DFT results

DFT-LDA predicts that Sn₈SiC in Imm2 (remark: without LO-TO splitting) has a highest zone-center phonon frequency of 375 cm-1.
DFT (PBE) gives Cu2ZnTiS4 in I-4 (remark: without LO-TO splitting) a highest zone-center phonon frequency of 389 cm-1.
PET-MAD-S 1.6 (machine-learned potential) gives CaF2-type cobalt disilicide (uniaxial [111] strain of -3%, laterally clamped) (remark: without LO-TO splitting) a highest zone-center phonon frequency of 341 cm-1.
PET-MAD-S 1.6 (machine-learned potential) predicts that titanium mononitride (TiN) in Fm3̄m (at the lattice parameters of HfN) (remark: without LO-TO splitting) has a highest zone-center phonon frequency of 330 cm-1.
DFT (PBE) gives CoCu in P63/mmc (remark: without LO-TO splitting) a highest zone-center phonon frequency of 259 cm-1.
SevenNet-0 (machine-learned potential) gives TiNi₂Sb in P6₃/mmc (remark: without LO-TO splitting) a highest zone-center phonon frequency of 188 cm-1.
non-SCC DFTB (tight binding) predicts that α-quartz silicon dioxide (remark: without LO-TO splitting) has a highest zone-center phonon frequency of 1178 cm-1. When it is measured, the highest zone-centre phonon is 1157 cm⁻¹ (1.5 K, infrared reflectivity fit).
DFT (PBE) predicts that nickel monosilicide (NiSi) in Pmmn (pressurized to 8 GPa) (remark: without LO-TO splitting) has a highest zone-center phonon frequency of 425 cm-1. In the lab, NiSi (Pnma) shows a highest zone-centre phonon of 398 cm⁻¹ (film, Raman scattering at room temperature).